Formula  Symmetry  Case  Theory  Remark  Result  expt.
CoNiSi4  R-3m  Cu substituting for Si (10-fold site), 1 in 16  DFT (PBE)  -  ΔE_sub 1.19 eV  -
tungsten(IV) sulfide (WS2)  Pmn21, no. 31  two-dimensional crystal, thickness 1 layer  rev-vdW-DF2  doubtful  work function φ 5.78 eV  WS2 (2H monolayer, P63/mmc): work function 4.2 eV (monolayer, UPS)